Calculated properties

Q: What does rev-vdW-DF2 give for GeSb2S4 [R3m] (+4.5% uniaxial strain along [11-20], other dimensions held) (remark: doubtful: the gap is so narrow that the bands may be crossed or inverted)?
A: The computed energy gap is 0.1 eV.

Task: estimate the DFT-PBE result for a sheet of ZrPtS₂Se₂ (+3.2% equibiaxial in-plane strain).
Answer: energy difference ΔE with respect to the unstrained lattice 17.77 meV/atom and mean normal membrane stress (tension positive) 2.243 N/m

Task: estimate the DFT (LDA) result for cubic perovskite BaZrO₃.
Answer: average volume per atom 14 Å^3/atom
As measured, it has a volume of 14.73 Å³/atom (diffraction).

Q: What does PET-OMat-S (machine-learned potential) give for orthorhombic Fe₂PtNi intermetallic [Pmm2]?
A: The bulk modulus K is 159 GPa.

Q: What does rigid-ion Morse (force field) give for rhombohedral scandium aluminum oxide (ScAl₃O₆) [R3] (under uniaxial strain of +3.6% in the [0001] direction, other dimensions fixed)?
A: The energy difference ΔE with respect to the unstrained lattice is 14.62 meV/atom and the uniaxial stress σ (positive in tension) is 13.80 GPa.

Task: estimate the PBE0@PBE result for cubic barium strontium hafnium oxide (BaSrHf₂O₆) [Fm3̄m] (ε_biax = +1.6% in the (110) plane).
Answer: computed energy gap 6.0 eV

Q: What does MACE-MPA-0 (machine-learned potential) give for tetragonal Ga₂PC₂ [I4/mmm] (remark: doubtful: it relaxed to a cell whose proportions differ from the given one's by over 8%)?
A: The ΔH_f is 0.8 eV atom⁻¹.

Q: What does DFT (LDA) give for rhombohedral Sn₂GeSi [R3m]?
A: The average volume per atom is 27 Å^3/atom.

Q: What does PBE+D3(BJ) give for tetragonal Fe₄AsPCl₂ [P4mm] (ε_biax = +1% in the (001) plane)?
A: The N(E) within ~0.4 eV of E_F is 0.645 states/eV per atom, the near-E_F spin polarization is -8.90 %, the largest local spin magnetic moment μ_spin is 2.311 Bohr magnetons, the energy difference ΔE with respect to the unstrained lattice is 1.458 meV/atom and the mean in-plane stress σ_∥ (positive = tensile) is 1.491 GPa.

Task: estimate the DFT-PBE result for fluorite-type CoSi₂ (uniaxial strain ε = +2% along [111]).
Answer: unit cell dimension a 5.375 Å, ρ 4.926 g/cm3, average nearest-neighbor distance 2.323 Å, min. Co–1NN distance 2.323 Å, maximum distance from Co to its first-shell neighbors 2.342 Å and mean strain normal to the load axis -0.594 %
In experiments on unstrained CoSi2 (Fm-3m), a = 5.365 Å (300 K). In experiments on unstrained CoSi2 (fluorite, Fm-3m), the density is 4.94 g/cm³ (pycnometry).

Task: estimate the DFT-PBEsol result for hexagonal GeSiO₄ [P6₃].
Answer: average volume per atom 17 Å^3/atom

Q: What does DFT-PBEsol give for Rh3Pb2S2 [R-3m] (-1% biaxial strain in the (0001) plane)?
A: The average volume per atom is 18 Å^3/atom.